Calculations on InCd2CuS4 (space group I-42m, no. 121) with DFT (r2SCAN) yield a mean electron effective mass of 0.11 electron masses.

With PET-OMAD-S (machine-learned potential), we obtain for In3Ga2P2Sb3 (space group R3m) a formation energy of -0.08 eV per atom.

Calculations on tellurium (space group P3121, no. 152) (uniaxial [0001] strain of -1%) with DFT (PBEsol) (remark: doubtful: it relaxed to a cell whose proportions differ from the given one's by over 8%) yield a volume of 32.1 Å³ per atom. Experiment gives unstrained Te (P3121) a volume of 33.94 Å³/atom (diffraction).

Calculations on AlFe2MoN (space group P4/mmm, no. 123) with DFT (LDA) (remark: doubtful: it includes the strain energy of another functional's geometry) yield a formation energy of -0.51 eV per atom.

Calculations on AgCs5Br4 (space group I4/mmm, no. 139) with evGW0@r2SCAN yield a calculated band gap of 3.82 eV.

Calculations on AlRbGeBr6 (space group P312, no. 149) with PET-OMat-S (machine-learned potential) yield a bulk modulus of 14 GPa.

With DFT (PBEsol), we obtain for Al3Cu2 (space group P-3m1, no. 164) (+3.6% shear deformation between [11-20] and [0001]) a lowest optical phonon at the zone centre (negative if imaginary) of 126.2 cm⁻¹.

With MACE-MPA-0 (machine-learned potential), we obtain for NiCu3Al4 (space group P4/mmm) (remark: doubtful: it relaxed to a cell whose proportions differ from the given one's by over 8%) a shear modulus (Hill average) of 35.21 GPa, a Young's modulus (Hill average) of 96.29 GPa, an elastic constant C11 of 164.5 GPa, an elastic constant C12 of 112.8 GPa, an elastic constant C13 of 115.5 GPa and an elastic constant C33 of 116.0 GPa.

With r2SCAN+D3(BJ), we obtain for Au2SiS3 (space group Cmc21, no. 36) (remark: without LO-TO splitting) a highest zone-center phonon frequency of 546 cm⁻¹.

Calculations on Ti6PtSn2 (space group P-62m) with DFT (PBEsol) yield a lowest optical phonon at the zone centre (negative if imaginary) of 93.98 cm⁻¹.

With DFT (r2SCAN), we obtain for OsSbS (space group P21/c, no. 14) an elastic Debye temperature of 405.4 K.

With revTPSS, we obtain for CdMgLi2Sb2 (space group P-4m2, no. 115) a calculated band gap of 1.04 eV.

With DFT (PBEsol), we obtain for ZnRhCa (space group Imma, no. 74) a formation energy of -0.46 eV per atom.

Calculations on Ru2SrO6 (space group P-31m, no. 162) (biaxially strained by +1.6% in the (10-10) plane) with GAM yield a lowest optical phonon at the zone centre (negative if imaginary) of 104.9 cm⁻¹.

Calculations on Al2GaBP4 (space group R3m, no. 160) (biaxially strained by +2.4% in the (0001) plane) with DFT (r2SCAN) yield a lattice constant a of 3.805 Å, a lattice constant c of 36.35 Å, a density of 2.824 g/cm³, a mean distance to the nearest neighbour of 2.240 Å, a shortest distance from Al to its first shell of neighbours of 2.345 Å and a longest distance from Al to its first shell of neighbours of 2.370 Å.

With DFT (r2SCAN), we obtain for RhLaSi3 (space group I4mm, no. 107) a lowest optical phonon at the zone centre (negative if imaginary) of 128.8 cm⁻¹.